Measurements on MgLu (Pm-3m) find a volume of 25.89 Å³/atom (diffraction). CHGNet 0.3.0 (machine-learned potential) predicts that B2 MgLu (space group Pm-3m) has a V/N of 26.0 Å³ per atom.
As measured, unstrained Mg3Sb2 (P-3m1) has a volume of 26.18 Å³/atom (diffraction). DFT (r2SCAN) gives alpha-magnesium antimonide (ε_biax = -0.75% in the (0001) plane) a V/N of 25.9 Å³ per atom.
PET-OMAD-S (machine-learned potential) gives lead tin fluoride (space group C222_1) (ε_biax = -1% in the (010) plane) a V/N of 17.2 Å³ per atom.
MACE-MPA-0 (machine-learned potential) gives TiSi4C5 (space group R3m) (ε_biax = +2.4% in the (11-20) plane) a V/N of 11.5 Å³ per atom.
DFT (PBEsol) predicts that Zr3Si3N8 (space group R3) (ε_biax = -3% in the (0001) plane) has a V/N of 11.2 Å³ per atom.
DFT (PBEsol) gives ordered GeTe0.25Se0.75 (space group R3m) (at 2 GPa) a V/N of 22.1 Å³ per atom.
rev-vdW-DF2 predicts that ordered FeSe0.5Te0.5 (space group P4mm) has a V/N of 19.4 Å³ per atom.
rev-vdW-DF2 gives In3GaSe2S2 (space group R3m) (ε_biax = +1.6% in the (0001) plane) a V/N of 27.4 Å³ per atom.